| Formula | Symmetry | System | Method | Volume per atom [Å³/atom] | observed |
|---|---|---|---|---|---|
| OsRe | #51 | - | PET-OMAD-S (machine-learned potential) | 14 | - |
| TiNbCN | I-4m2 | - | DFT-r2SCAN | 10 | - |
| CaIr2Zr2 | #139 | - | DFT (LDA) | 21 | - |
| Ca2Pd3Au | R-3m | - | DFT-PBEsol | 19 | - |
| Ga2PAs | P3m1 | +1% biaxial strain in the (0001) plane | WC | 22 | - |
| CsCdTlF4 | I4mm | - | r²SCAN+D3(BJ) | 20 | - |
| Al2GeMgN4 | #6 | - | DFT-r2SCAN | 11 | - |
| Mg2Pb3S5 | #166 | - | DFT-PBEsol | 22 | - |
| ordered AlP0.5As0.5 | #166 | - | PET-OMat-S (machine-learned potential) | 23 | - |
| CSe2W2 | #166 | - | rev-vdW-DF2 | 17 | - |
| RbK2WS4 | I-42m | - | MS-B86bl | 33 | - |
| BaMgOSr2 | #123 | - | vdW-DF | 32 | - |
| antiperovskite CSnY3 | - | - | PET-OMat-S (machine-learned potential) | 23 | - |
| Ag3PS4 | #31 | biaxially strained by +0.5% in the (001) plane | DFT-HSE06 | 22 | unstrained Ag3PS4 (Pmn21): volume = 21.32 Å³/atom (diffraction) |
| CsAuHgTe2 | Cmme | - | SevenNet-0 (machine-learned potential) | 41 | - |
| AlAu4Ga3Mg4 | #215 | - | DFT-r2SCAN | 20 | - |